Simulation summary

Compound	Space group	Theory	Remark	Result	experiment
Cs2SiH2Br4	I4/mmm	G0W0 with the Bethe-Salpeter equation (from r²SCAN)	-	calculated optical gap E_opt from G_0W_0 plus the Bethe-Salpeter equation 5.08 eV; energy of the lowest-lying direct excitonic state at the G₀W₀+BSE level 5.16 eV; calculated electron–hole binding energy counted in the optical gap E_opt 1.32 eV	-
Na3PSe2S2	P21212	G0W0 with the Bethe-Salpeter equation (from r²SCAN)	-	calculated optical gap E_opt from G_0W_0 plus the Bethe-Salpeter equation 3.19 eV; energy of the lowest-lying direct excitonic state at the G₀W₀+BSE level 3.19 eV; calculated electron–hole binding energy counted in the optical gap E_opt 0.39 eV	-
KNa2BO3	Pmmn	G0W0 with the Bethe-Salpeter equation (from r²SCAN)	estimated for the indirect exciton, with the direct one at 5.57 eV	calculated optical gap E_opt from G_0W_0 plus the Bethe-Salpeter equation 5.23 eV	-
SrTh2O2N2	R-3m	G0W0 with the Bethe-Salpeter equation (from r²SCAN)	estimated for the indirect exciton, with the direct one at 3.19 eV	calculated optical gap E_opt from G_0W_0 plus the Bethe-Salpeter equation 2.78 eV	-
Cs2TiBr6	Fm-3m	G0W0 with the Bethe-Salpeter equation (from r²SCAN)	-	calculated optical gap E_opt from G_0W_0 plus the Bethe-Salpeter equation 2.32 eV; energy of the lowest-lying direct excitonic state at the G₀W₀+BSE level 2.34 eV; calculated electron–hole binding energy counted in the optical gap E_opt 1.35 eV	optical gap 1.81 eV (vacancy-ordered double perovskite, cubic, powder, optical absorption)
MgHSCl	P63mc	G0W0 with the Bethe-Salpeter equation (from r²SCAN)	-	calculated optical gap E_opt from G_0W_0 plus the Bethe-Salpeter equation 5.67 eV; energy of the lowest-lying direct excitonic state at the G₀W₀+BSE level 5.67 eV; calculated electron–hole binding energy counted in the optical gap E_opt 0.65 eV	-
BPO4	C2221	G0W0 with the Bethe-Salpeter equation (from r²SCAN)	-	calculated optical gap E_opt from G_0W_0 plus the Bethe-Salpeter equation 9.71 eV; energy of the lowest-lying direct excitonic state at the G₀W₀+BSE level 9.71 eV; calculated electron–hole binding energy counted in the optical gap E_opt 1.04 eV	-
BaBi2O6	P-31m	G0W0 with the Bethe-Salpeter equation (from r²SCAN)	estimated for the indirect exciton, with the direct one at 2.79 eV	calculated optical gap E_opt from G_0W_0 plus the Bethe-Salpeter equation 2.72 eV	optical gap 1.93 eV (diffuse reflectance)
LiPO3	C2/c	G0W0 with the Bethe-Salpeter equation (from r²SCAN)	estimated for the indirect exciton, with the direct one at 8.86 eV	calculated optical gap E_opt from G_0W_0 plus the Bethe-Salpeter equation 8.76 eV	-
Sr2H3Cl	P-3m1	G0W0 with the Bethe-Salpeter equation (from r²SCAN)	-	calculated optical gap E_opt from G_0W_0 plus the Bethe-Salpeter equation 3.82 eV; energy of the lowest-lying direct excitonic state at the G₀W₀+BSE level 3.82 eV; calculated electron–hole binding energy counted in the optical gap E_opt 0.26 eV	-
CsTlCl2	Fm-3m	G0W0 with the Bethe-Salpeter equation (from r²SCAN)	estimated for the indirect exciton, with the direct one at 5.78 eV	calculated optical gap E_opt from G_0W_0 plus the Bethe-Salpeter equation 5.45 eV	-
β-B2O3	Cmc21	G0W0 with the Bethe-Salpeter equation (from r²SCAN)	estimated for the indirect exciton, with the direct one at 11.24 eV	calculated optical gap E_opt from G_0W_0 plus the Bethe-Salpeter equation 10.97 eV	B2O3 (α, hexagonal, P3121): band gap 9.0 eV
Sr2H3Br	P-3m1	G0W0 with the Wannier-Mott model (from r²SCAN)	with the Wannier-Mott model standing in for that equation	calculated optical gap E_opt from G_0W_0 plus the Bethe-Salpeter equation 3.88 eV	-
CaO	-	G0W0 with the Bethe-Salpeter equation (from r²SCAN)	estimated for the indirect exciton, with the direct one at 6.34 eV	calculated optical gap E_opt from G_0W_0 plus the Bethe-Salpeter equation 5.89 eV	band gap 6.9 eV (rocksalt)
layered LiCoO2	R-3m	G0W0 with the Bethe-Salpeter equation (from r²SCAN)	-	calculated optical gap E_opt from G_0W_0 plus the Bethe-Salpeter equation 1.51 eV; energy of the lowest-lying direct excitonic state at the G₀W₀+BSE level 1.56 eV; calculated electron–hole binding energy counted in the optical gap E_opt 1.44 eV	-
ScHBr2	P63/mmc	G0W0 with the Bethe-Salpeter equation (from r²SCAN)	estimated for the indirect exciton, with the direct one at 4.03 eV	calculated optical gap E_opt from G_0W_0 plus the Bethe-Salpeter equation 3.85 eV	-
LiBa2B5O10	P21/m	G0W0 with the Bethe-Salpeter equation (from r²SCAN)	estimated for the indirect exciton, with the direct one at 6.87 eV	calculated optical gap E_opt from G_0W_0 plus the Bethe-Salpeter equation 6.58 eV	-
scheelite SrWO4	I41/a	G0W0 with the Bethe-Salpeter equation (from r²SCAN)	-	calculated optical gap E_opt from G_0W_0 plus the Bethe-Salpeter equation 5.21 eV; energy of the lowest-lying direct excitonic state at the G₀W₀+BSE level 5.21 eV; calculated electron–hole binding energy counted in the optical gap E_opt 1.87 eV	-